First-principles data

When Mg2VO4 in Fd-3m (spins ferromagnetic) is calculated with PBE+U, the maximum local spin moment is 1.162 μB. When CoSn2As2O10 in P2_1/c, #14 is calculated with PBE+U, the maximum local spin moment is 2.730 μB. We ran DFT (PBE) on NiO in R-3m, #166 ((0001) in-plane biaxial strain of +3%, no out-of-plane cell relaxation) and found that its maximum local spin moment is 1.375 μB, its strain energy Es is 20.31 meV/atom and its half-trace of the in-plane stress tensor (compression negative) is 11.46 GPa. Experimentally, unstrained NiO (rhombohedral, R-3m) has an ordered moment of 2 μB (for Ni, neutron diffraction). We ran DFT-LDA on BaMnSb2 in I4/mmm, #139 ((001) in-plane biaxial strain of +3%, no out-of-plane cell relaxation) and found that its maximum local spin moment is 3.697 μB. In the lab, BaMnSb2 (I4/mmm) shows an ordered moment of 3.95 μB (for Mn, at 4 K, by neutron diffraction, on a single crystal).